{"compound": "InGaAlN3", "space_group": "P3m1", "method": "DFT-PBEsol", "calculated band gap [eV]": 1.2}
{"compound": "H2Sb2HfO6", "space_group": "P-3m1", "method": "GW (G0W0@PBE)", "calculated band gap [eV]": 4.7}
{"compound": "YZr2Ni3Al3", "space_group": "Imm2", "system": "+1.2% biaxial strain in the (001) plane", "method": "DFT-PBE", "calculated band gap [eV]": 0.0}
{"compound": "Ruddlesden-Popper Sr2MnO4", "method": "r²SCAN+rVV10", "calculated band gap [eV]": 1.1}
{"compound": "cadmoselite (cadmium selenide)", "system": "+1% uniaxial strain along [0001]", "method": "HSE06@PBE", "calculated band gap [eV]": 1.4, "experiment": "unstrained CdSe (hexagonal, P63mc): band gap = 1.74 eV"}
{"compound": "potassium sulfide", "space_group": "Fm-3m", "method": "WC", "calculated band gap [eV]": 2.4}
{"compound": "CuPbAl2S5", "space_group": "P3m1", "method": "DFT (LDA)", "calculated band gap [eV]": 0.0}
{"compound": "CdHgSe2", "space_group": "P3m1", "system": "+2.4% uniaxial strain along [1-100]", "method": "WC", "calculated band gap [eV]": 0.0}
{"compound": "MgZnSe2", "space_group": "R-3m", "method": "HSE06@PBE", "remark": "doubtful: the step to a band edge, which was taken from another method's bands, may not hold here", "calculated band gap [eV]": 1.1}
{"compound": "MnZnSe2", "space_group": "R3m", "method": "DFT-HSE06", "remark": "not the ground state", "calculated band gap [eV]": 1.5}
{"compound": "B2NP", "space_group": "P3m1", "method": "HSE06@PBE", "calculated band gap [eV]": 1.3}
{"compound": "GaBP2", "space_group": "P3m1", "method": "GW (G0W0@LDA)", "calculated band gap [eV]": 1.1}
{"compound": "bismuth telluride", "system": "atomically thin sheet", "method": "PW91", "calculated band gap [eV]": 1.0}
{"compound": "h-boron nitride", "method": "DFT-HSE06", "calculated band gap [eV]": 4.8, "experiment": "band gap = 5.9 eV (hexagonal, direct)"}
{"compound": "In2ZnF4", "space_group": "I4/mmm", "method": "DFT (LDA)", "calculated band gap [eV]": 2.5}
{"compound": "GaAl2PAs2", "space_group": "P3m1", "system": "+0.5% uniaxial strain along [0001]", "method": "DFT-PBEsol", "calculated band gap [eV]": 1.2}
{"compound": "Mn3Zn2Al", "space_group": "P4/mmm", "method": "DFT-PBEsol", "calculated band gap [eV]": 0.0}
{"compound": "CuAu-ordered Ga2PAs", "method": "DFT-PBE", "calculated band gap [eV]": 0.7, "experiment": "GaP0.5As0.5 (alloy, F-43m): band gap = 2.05 eV"}
{"compound": "AuAgSn8", "space_group": "C222", "system": "+1.5% biaxial strain in the (001) plane", "method": "DFT-PBE", "calculated band gap [eV]": 0.0}
{"compound": "tetragonal lead titanate", "system": "+3% biaxial strain in the (001) plane", "method": "GW (G0W0@PBE)", "calculated band gap [eV]": 3.1}
{"compound": "InGaO3", "space_group": "R32", "method": "GW (G0W0@PBEsol)", "calculated band gap [eV]": 2.6, "experiment": "InGaO3 (β-Ga2O3 type, C2/m): band gap = 3.3 eV (approximate)"}
{"compound": "zirconia", "space_group": "P42/nmc", "method": "RPBE", "calculated band gap [eV]": 4.1, "experiment": "band gap = 5.8 eV (tetragonal)"}
{"compound": "Hf2ZrS3Se3", "space_group": "P3m1", "method": "r²SCANh", "calculated band gap [eV]": 1.0}
{"compound": "wurtzite CdTe", "space_group": "P63mc", "method": "HSE03", "calculated band gap [eV]": 1.4, "experiment": "CdTe (P63mc): band gap = 1.47 eV (film, UV-Vis absorption)"}
{"compound": "TaMoCN", "space_group": "Cm", "system": "on the lattice of TaNbCN", "method": "DFT-r2SCAN", "calculated band gap [eV]": 0.0}
{"compound": "Ge5SiN8", "space_group": "R-3m", "system": "+2% biaxial strain in the (10-10) plane", "method": "HSE06@PBE", "calculated band gap [eV]": 3.0}
{"compound": "Mo2SSe3", "system": "sheet, -1% uniaxial strain in its plane, at right angles to a shortest lattice vector", "method": "GFN1-xTB (tight binding)", "calculated band gap [eV]": 1.3}
{"compound": "potassium cobalt fluoride", "space_group": "P4/mmm", "system": "at 3 GPa", "method": "DFT-r2SCAN", "remark": "doubtful: the run may have ended in a false, metastable or unconverged electronic or spin state", "calculated band gap [eV]": 0.0}
{"compound": "MgZnO2", "space_group": "R3m", "system": "+1% biaxial strain in the (0001) plane", "method": "HSE06@PBE", "calculated band gap [eV]": 3.3, "experiment": "MgZnO2 (alloy, P63mc): band gap = 4.5 eV (film)"}
{"compound": "ScSbSe2Te", "space_group": "R3m", "method": "GW (G0W0@PBE)", "calculated band gap [eV]": 1.4}
{"compound": "WMoTe4", "system": "atomically thin sheet, +1.5% uniaxial strain in its plane, at right angles to a shortest lattice vector, other dimensions held", "method": "HSE06@PBE", "calculated band gap [eV]": 1.6}
{"compound": "NbTi3O8", "space_group": "P2/m", "system": "+1.5% shear strain between [010] and [001]", "method": "DFT-r2SCAN", "calculated band gap [eV]": 0.0}